Computed values

When Hf4ZrRh [P4/mmm] is calculated with PBEsol+DMFT, the largest lasting moment of a d shell in the paramagnet is 0.058 μB and the largest instantaneous moment of a d shell is 1.224 μB.
We ran HSE06+D3(BJ) on Cl substituting for S (site 1 of 4) in Pt5S8Se2 [P-3m1] (1 in 24) and found that its theoretical widest gap near the Fermi level is 0.650 eV and its theoretical gap between filled and empty levels is 0.000 eV.
When a thin (001)-oriented layer of GeTi (around 9 Å in thickness) is calculated with HSE06, the work function is 3.91 eV.
When a 2D sheet of HfS<sub>8</sub>Ti<sub>2</sub>Zr [No. 12] (1-layer slab) is calculated with r2SCAN+D3(BJ) (remark: doubtful), the electron effective mass is 0.54 electron masses.
We ran HSE06 on the (1 0 0) surface plane of In<sub>2</sub>Ti [No. 65] (t<sub>film</sub> = 8.5 Å) (remark: doubtful: it includes the strain energy of another functional's geometry) and found that its surface energy is 0.99 J/m².
We ran HSE06 on arsenic replacing selenium (As<sub>Se</sub>) (site 4 of 6) in Cd<sub>3</sub>MgSe<sub>6</sub>Zn<sub>2</sub> [No. 8] (1/18 substitution) and found that its theoretical widest gap near the Fermi level is 1.184 eV, its theoretical gap between filled and empty levels is 0.000 eV, its net spin moment of the cell is 1 μB and its largest spin moment on one atom is 0.260 μB.
We ran r2SCAN on tin replacing gallium (Sn<sub>Ga</sub>) in GaSrZn<sub>3</sub> [No. 107] (1/5 substitution) and found that its density of states within about 0.4 eV of the Fermi level is 0.394 states/eV per atom.
When Cl<sub>6</sub>CsI [No. 166] is calculated with PBEsol, the hole mass (harmonic mean over directions) is 0.857 m_e and the median energy of the optical transitions is 4.190 eV.
We ran HSE06 on Sn substituting for As in Cs3Li3As2 [R-3m] (1 in 8) (remark: doubtful: it includes the strain energy of another functional's geometry) and found that its substitution energy is 2.17 eV.
When the (1 0 0) surface plane of Au<sub>2</sub>SnSrZn [No. 119] (t<sub>film</sub> = 6.6 Å) is calculated with HISS, the work function is 3.91 eV.
When GaInLiNaS<sub>4</sub> [No. 82] is calculated with HSE06, the volume is 23.5 Å³ per atom.
We ran PBEsol on the (1 0 0) surface plane of B<sub>4</sub>La<sub>3</sub> [No. 71] (t<sub>film</sub> = 4.8 Å) and found that its work function is 2.57 eV.
We ran PBEsol on Pd substituting for Au in Ti6PtAu [Pm-3] (1 in 4) and found that its substitution energy is 0.13 eV.
When PbS (Fm-3m) is measured, the volume is 26.15 Å³/atom (diffraction). We ran LDA on PbS [P63/mmc] and found that its volume is 25.8 Å³ per atom.
When CsHgKTe [No. 93] is calculated with MACE-MPA-0 (machine-learned potential), the volume is 41.3 Å³ per atom.
When a neutral Li vacancy in LiNbIrAl [F-43m] (32-atom cell, from the pure elements) is calculated with BEEF-vdW (remark: doubtful), the formation energy is 0.91 eV.
When a neutral phosphorus monovacancy (V<sub>P</sub>) in AgO<sub>8</sub>P<sub>2</sub>Rh [No. 12] (supercell size: 36 atoms) is calculated with HSE12s, the net spin moment of the cell is 1 μB and the largest spin moment on one atom is 0.893 μB.
When the (11-20) surface of Ba2SnTe3 [P-3m1] (9.5 Å film) is calculated with LDA, the theoretical smallest direct gap is 1.583 eV.
When carbon replacing nitrogen (C<sub>N</sub>) (site 1 of 5) in Hf<sub>3</sub>N<sub>4</sub>Ti [No. 12] (1/24 substitution) is calculated with MACE-MPA-0 (machine-learned potential), the substitution energy is 1.31 eV.
When the (101) surface of Mg4Pd5Cu [P4/mmm] (12.3 Å film) is calculated with r2SCAN, the density of states within about 0.2 eV of the Fermi level is 0.303 states/eV per atom.
When the (1 1 0) surface plane of As<sub>2</sub>BCs<sub>3</sub> [No. 15] (t<sub>film</sub> = 13.5 Å) is calculated with EV93, the electron affinity is 1.45 eV.
We ran HSE06 on a neutral calcium monovacancy (V<sub>Ca</sub>) (5-fold site) in Ag<sub>2</sub>AuCa<sub>4</sub> [No. 166] (relative to the pure elements, supercell of 28 atoms) (remark: doubtful: it includes the strain energy of another functional's geometry) and found that its formation energy is 1.06 eV.
We ran PET-OMAD-S+D3(BJ) (machine-learned potential) on a neutral tellurium monovacancy (V<sub>Te</sub>) (next to 2 Cd and 2 Pb) in Cd<sub>5</sub>PbS<sub>3</sub>Te<sub>3</sub> [No. 8] (relative to the pure elements, supercell of 36 atoms) and found that its formation energy is 0.59 eV.
When the (001) surface of CdZrF6 [Fm-3m] (8.4 Å film) is calculated with WC, the electron affinity is 4.22 eV.